DFT results

PBEsol+U predicts that chalcopyrite ZnSiAs2 (-3% biaxial strain in the (100) plane, other dimensions held) has an electron effective mass of 0.33 electron masses. DFT-PBEsol predicts that Ti2AlN MAX phase (-1% biaxial strain in the (10-10) plane) has a density of states within about 0.2 eV of the Fermi level of 0.454 states/eV per atom, an energy relative to the unstrained cell of 2.950 meV/atom and a mean in-plane stress, positive in tension of -3.798 GPa. rVV10 predicts that ZrSe2 in P6_3/mmc (remark: doubtful: it includes the strain energy of another functional's geometry) has an energy relative to the Pca21 structure of 27.06 meV/atom. RPBE gives NaAgZnO2 in I4mm (at 7.5 GPa) a density of states within about 0.2 eV of the Fermi level of 0.110 states/eV per atom. PET-OMat-S+D3(BJ) (machine-learned potential) gives FeB2 in Pnma (+2% biaxial strain in the (010) plane) an energy relative to the unstrained cell of 11.57 meV/atom and a mean in-plane stress, positive in tension of 12.66 GPa. DFT-PBE predicts that Ag3Cu3Sn2 in Pm (-1% uniaxial strain along [001]) has a density of states within about 0.2 eV of the Fermi level of 0.290 states/eV per atom and a uniaxial stress, positive in tension of -0.819 GPa. PET-OMat-S (machine-learned potential) predicts that YNi2B2C in I4/mmm has a volume of 10.9 Å³ per atom. HSE06@PBE gives Ba2ZrPbO6 in Fm-3m (-2% biaxial strain in the (001) plane) a calculated band gap of 3.92 eV. PET-OMAD-S (machine-learned potential) gives Pt8Ge3Si5 in Pm a volume of 15.4 Å³ per atom. DFT-r2SCAN predicts that NaPb3 in P4/mmm has a volume of 29.2 Å³ per atom. In the lab, NaPb3 (Pm-3m) shows a volume of 28.93 Å³/atom (diffraction). DFT (LDA) gives LaYO3 in P3m1 (+2.4% uniaxial strain along [1-100]) a mean electronic relative permittivity of 4.644 and a long-wavelength refractive index (mean over directions) of 2.155. DFT-HSE06 predicts that NbMoO5 in Amm2 (on the lattice of VMoO5) has a largest spin moment on one atom of 0.349 μB. vdW-DF gives Hf2N2O in Cmc2_1 an electron effective mass of 0.89 electron masses. DFT-PBEsol gives Mg5Co9As7 in P-6 a density of states within about 0.4 eV of the Fermi level of 0.716 states/eV per atom. DFT-r2SCAN predicts that zinc-blende ZnS in F-43m has a calculated smallest direct gap of 2.703 eV. Measurements on it find a band gap of 3.6 eV (sphalerite). revPBE predicts that Tl2NiPbTe4 in I-42m has a density of states within about 0.2 eV of the Fermi level of 0.693 states/eV per atom. PBE+D3(BJ) predicts that Cs3BiCl6 in Fm-3m has a formation energy of -1.74 eV per atom. SevenNet-l3i5 (machine-learned potential) gives Ru3NiGeSi3 in Pm a lowest optical phonon at the zone centre (negative if imaginary) of 103.6 cm⁻¹. DFT (LDA) predicts that InGa5Al2Te8 in P3m1 has a volume of 29.6 Å³ per atom. MACE-MPA-0 (machine-learned potential) gives NaBiO2 in P2_1/m a formation energy of -1.41 eV per atom. DFT-PBE predicts that B2 CuTi in Pm-3m has a density of states within about 0.2 eV of the Fermi level of 1.923 states/eV per atom and a mean Fermi velocity of 1.930 10⁵ m/s. RPBE predicts that NaCl-type RbCl has a calculated smallest direct gap of 4.863 eV. Experimentally, RbCl (Fm-3m) has a band gap of 8.2 eV (NaCl type). PET-OMat-S+D3(BJ) (machine-learned potential) gives ordered GaTe0.125Se0.875 in P3m1 (+1.5% uniaxial strain along [11-20], other dimensions held) an energy relative to the unstrained cell of 1.488 meV/atom and a uniaxial stress, positive in tension of 1.248 GPa. HSE06@PBE predicts that RbBiF4 in R-3m (on the lattice of KBiF4) has a calculated band gap of 6.10 eV. rev-vdW-DF2 gives SrZrN2 in R-3m an elastic constant C33 of 331.6 GPa, an elastic constant C44 of 103.2 GPa, a Poisson's ratio (Hill average) of 0.205, a longitudinal speed of sound in a polycrystal of 7.217 km/s, a transverse speed of sound in a polycrystal of 4.394 km/s and an elastic Debye temperature of 589.6 K. DFT-PBE predicts that TaNbMo2P4 in Imm2 (+0.8% biaxial strain in the (100) plane) has a longest distance from Mo to its first shell of neighbours of 2.485 Å and a strain normal to the (100) plane of -0.690 %. DFT (LDA) gives MoVS3Te in P3m1 (+1.2% biaxial strain in the (0001) plane) a calculated band gap of 0.00 eV. rigid-ion Morse (force field) gives BaSrZr2O6 in Fm-3m a volume of 14.6 Å³ per atom. DFT (LDA) gives HfZrSn2S8 in P3m1 (+1.6% biaxial strain in the (0001) plane) a hole mass (harmonic mean over directions) of 0.730 m_e, an energy relative to the unstrained cell of 5.099 meV/atom and a mean in-plane stress, positive in tension of 2.493 GPa. LDA (VWN) gives L12 LaPd3 (-3% biaxial strain in the (001) plane) a calculated band gap of 0.00 eV. Experiment gives unstrained LaPd3 (Pm-3m) a band gap of 0 eV (a metal, no gap). DFT-PBEsol predicts that Ta2O5 in Pmm2 (-3.6% uniaxial strain along [010]) has an electron effective mass of 0.61 electron masses. PBE+D3 predicts that Cd2Zn2S3Se in Pm has a formation energy of -0.75 eV per atom.